DFT results

| crystal | symmetry | functional | formation energy [eV per atom] | experimental value |
|---|---|---|---|---|
| Ni2B | I4/mcm | r²SCAN+rVV10 | -0.30 | formation enthalpy = -63.8 kJ/mol, or -0.22 eV/atom (tetragonal, 298 K) |
| GdNi | Cmcm, orthorhombic | vdW-DF3-opt2 | -0.45 | formation enthalpy = -60 kJ/mol (by direct synthesis calorimetry) |